First-principles data

When brownmillerite Sr2In2O5 (Ima2) (-1.6% biaxial strain in the (100) plane) is calculated with r2SCAN meta-GGA, the a is 16.16 Å, the unit cell dimension b is 5.982 Å, the unit-cell parameter c is 5.753 Å, the volumetric mass density is 5.790 g/cm³, the avg. NN distance r_NN is 2.158 Å and the d_min(In–first shell) is 2.030 Å. Experiment gives Sr2In2O5 (Ima2) a = 15.84, b = 6.049, c = 5.81 Å (diffraction, on the paper's own axes).

When C3H6O (P21/c) (at 3 GPa) is calculated with r²SCAN+D3(BJ), the a is 8.877 Å, the unit cell dimension b is 3.730 Å, the unit-cell parameter c is 8.437 Å, the volumetric mass density is 1.397 g/cm³, the avg. NN distance r_NN is 1.104 Å and the d_min(O–first shell) is 1.217 Å. Experimentally, C3H6O (P21/c) has a = 9.464, c = 8.939 Å (3 K, neutron powder diffraction, on the paper's own axes).